When BaCa7F16 in Fm-3m is calculated with r²SCAN, the volume per atom is 14.2 Å³ per atom.
We ran r²SCAN on tetragonal yttrium pyrogermanate and found that its volume per atom is 13.1 Å³ per atom. In the lab, Y2Ge2O7 (P41212) shows a volume of 13.01 Å³/atom (295 K, diffraction).
When Cs12Pb11GeBr24Cl12 in P1, triclinic is calculated with r²SCAN, the volume per atom is 37.4 Å³ per atom.
We ran r²SCANh on Au8Sc7RhS16 in R-3m, rhombohedral and found that its volume per atom is 22.1 Å³ per atom.
We ran r²SCAN on Nb2PdSn in Immm, orthorhombic and found that its volume per atom is 17.6 Å³ per atom.
We ran GGA-PBEsol on rock-salt lutetium monotelluride and found that its volume per atom is 26.3 Å³ per atom. As measured, it has a volume of 26.48 Å³/atom (diffraction).
We ran r²SCAN+U on MgMnZr2O6 in R3 and found that its volume per atom is 11.9 Å³ per atom.
When BiSc3S6 in Pnma, orthorhombic is calculated with r²SCAN, the volume per atom is 22.3 Å³ per atom.
When TlTiWO5F in Ima2 is calculated with r²SCAN, the volume per atom is 15.1 Å³ per atom.
We ran r²SCAN+U on VSbO5 in C2/c, monoclinic and found that its volume per atom is 13.8 Å³ per atom.
We ran r²SCAN+rVV10 on KSnSb in P63mc, hexagonal and found that its volume per atom is 35.9 Å³ per atom. Measurements on it find a volume of 35.89 Å³/atom (diffraction).
When Ca6BiO8 in Fm-3m, cubic is calculated with r²SCAN, the volume per atom is 14.9 Å³ per atom.
We ran r²SCAN+U+rVV10 on EuMoO4 in I41/a and found that its volume per atom is 13.4 Å³ per atom.
We ran r²SCAN on NaCdGeAs2 in P-1 and found that its volume per atom is 24.6 Å³ per atom.
We ran r²SCAN+rVV10 on Ba3PdAs2 in Pnma, orthorhombic and found that its volume per atom is 31.3 Å³ per atom.
We ran r²SCAN on MgNi2Sb in P63/mmc, hexagonal and found that its volume per atom is 15.3 Å³ per atom. Measurements on MgNi2Sb (Fm-3m) find a volume of 13.84 Å³/atom (diffraction).